First-principles data

## intermetallic BaPbSn (space group P3m1)
r2SCAN results
formation energy from the elements: -0.67 eV per atom

## Mg2AuZn3 (space group P63/mmc)
r2SCAN results
formation energy from the elements: -0.32 eV per atom

## Na3TlF6 (space group P21/c)
r2SCAN results
remark: without LO-TO splitting
ω_max(Γ): 463 cm⁻¹

## ThCr2Si2-type Co2SrP2
r2SCAN results
volume per atom: 16.5 Å3/atom
experiment: volume 16.71 Å³/atom (diffraction)